First-principles data

According to LDA (VWN), HfVS4 [P-3m1] has a magnetic moment of 0.16 μB per atom. According to PBEsol, a nanosheet of MgCuCl4 has a magnetic moment of 0.17 μB per atom. At the PBE level, ZnNi2O4 [Imma] (-0.75% uniaxial strain along [100]) shows a magnetic moment of 0.01 μB per atom. At the r2SCAN level, CsRb2Co2F9 [P63/mmc] shows a magnetic moment of 0.57 μB per atom. At the r2SCAN level, Fe2PtNi [Cmmm] shows a magnetic moment of 1.73 μB per atom. At the PW91 level, LaCrGe3 [P63/mmc] shows a magnetic moment of 0.27 μB per atom. Experiment gives LaCrGe3 (P63/mmc) a saturation moment per atom of 0.24 μB (hexagonal, magnetization). At the PBEsol level, RhCo3Pt [R3m] (+1.6% biaxial strain parallel to (0001)) shows a magnetic moment of 1.20 μB per atom. At the revPBE level, Fe4BiP [P4mm] shows a magnetic moment of 0.00 μB per atom.